Benchmark for BaBe2(BO3)2 (Fddd)

### Volume
| source | value | notes |
|---|---|---|
| r²SCAN | 10.9 Å³/atom | calculated |
| expt. | 10.89 Å³/atom | diffraction |